First-principles data

Formula, Symmetry, System, Theory, Remark, Highest zone-center phonon frequency [cm⁻¹], expt.
W2Mo2Ge3Si5, P4mm, -, SevenNet-l3i5 (machine-learned potential), without LO-TO splitting, 469, -
MoSnS₄ (molybdenum tin sulfide), "I4̄, tetragonal", -, DFT-PBEsol, without LO-TO splitting, 433, -
Al4 As2 N1 P1, "R3m, rhombohedral", -, DFT (LDA), without LO-TO splitting, 680, -
In₅AlAs₆ (indium aluminum arsenide), "P3m1, trigonal", uniaxially strained by -2.25% along [11̄00], DFT-r2SCAN, without LO-TO splitting, 358, -
intermetallic Ba₂ZnIn, "Fm3̄m, cubic", -, DFT-r2SCAN, without LO-TO splitting, 94, -
TiTa₃Si₂ (titanium tantalum silicide), "Fmm2, orthorhombic", -, PET-OMat-S (machine-learned potential), without LO-TO splitting, 423, -
Mg₂CdZnTe₄ (magnesium cadmium zinc telluride), "Pmm2, orthorhombic", +2.25% [010]/[100] shear strain, DFT-PBEsol, without LO-TO splitting, 263, -
MoSi2-type Au₂Al, -, (110) plane strained biaxially by +3%, DFT-HSE06, without LO-TO splitting, 245, -
intermetallic Y₆Zn₄AlGa, "C2/m, monoclinic", -, DFT-PBEsol, without LO-TO splitting, 251, -
Cd1 O6 Si1 Te1, "P312, trigonal", -, DFT-PBEsol, without LO-TO splitting, 719, -
TaNi₂Si₂ (tantalum nickel silicide), "I4/mmm, tetragonal", external pressure of 10 GPa, DFT-HSE06, without LO-TO splitting, 603, -
Cd2Al2O5, Ima2, -, SevenNet-l3i5 (machine-learned potential), without LO-TO splitting, 784, -
BaPdO₃ (barium palladium oxide), "P6₃mc, hexagonal", -, SevenNet-0 (machine-learned potential), without LO-TO splitting, 613, -
L12-ordered Ni₃Co, -, -, DFT-HSE06, without LO-TO splitting, 297, -
N2 O1, "Pnma, orthorhombic", external pressure of 4 GPa, PET-OMAD-S+D3(BJ) (machine-learned potential), without LO-TO splitting, 2367, -
intermetallic Sc₈Zr₂LiZn, "I4/mmm, tetragonal", -, DFT-r2SCAN, without LO-TO splitting, 375, -
intermetallic CaCu₂In, "P4/mmm, tetragonal", -, PET-OMAD-S (machine-learned potential), without LO-TO splitting, 228, -
intermetallic TiVMoRu, "F4̄3m, cubic", -, MACE-MPA-0 (machine-learned potential), without LO-TO splitting, 242, -
Cu2 Hg1 S2 Se1 Si1 Te1, "Cm, monoclinic", "ε = -1.5% along [100], all other strain components zero", DFT-PBEsol, without LO-TO splitting, 449, -
Ca₂HgSi (calcium mercury silicide), "Fm3̄m, cubic", -, DFT-HSE06, without LO-TO splitting, 186, -
intermetallic RuPt₃Ni₂, "P3m1, trigonal", at the lattice parameters of RuCo₃Ni₂, PET-OMat-S (machine-learned potential), without LO-TO splitting, 416, -
ilmenite-type ZnTiO₃, -, uniaxially strained by +1.5% along [0001], r²SCAN+D3(BJ)-ATM, without LO-TO splitting, 707, -
intermetallic CsIn₂, "Imma, orthorhombic", -, DFT-r2SCAN, without LO-TO splitting, 106, -
Cs3RbBr4, Cmmm, -, DFT-PBEsol, without LO-TO splitting, 87, -
K₂ZnO₂ (potassium zinc oxide), "I4/mmm, tetragonal", -, PET-OMat-S (machine-learned potential), without LO-TO splitting, 729, -
BaSrAuP (barium strontium gold phosphide), "F4̄3m, cubic", -, DFT-PBEsol, without LO-TO splitting, 152, -
Ag1 Pb1 S2 Se1 Y1, "Cmcm, orthorhombic", at the lattice parameters of BaYAgS₂Se, DFT-HSE06, without LO-TO splitting, 263, -
LiH (lithium hydride), "R3m, rhombohedral", -, r²SCAN+D4, without LO-TO splitting, 1170, LiH (Fm-3m): highest zone-centre phonon = 592.4 cm⁻¹
CsCdTlF₄ (cesium cadmium thallium fluoride), "I4mm, tetragonal", -, DFT-PBEsol, doubtful: two programs disagree under PBEsol; without LO-TO splitting, 395, -
Al2 S1 Se3 Tl2, "P3m1, trigonal", (0001) plane strained biaxially by -2%, PET-OMat-S (machine-learned potential), without LO-TO splitting, 385, -
Pb3 S1 Se2 Sn1 Te1, "Pmm2, orthorhombic", "ε = +2% along [100], all other strain components zero", DFT-r2SCAN, without LO-TO splitting, 202, -
In2GeSTe2, P3m1, -, PET-OMat-S (machine-learned potential), without LO-TO splitting, 181, -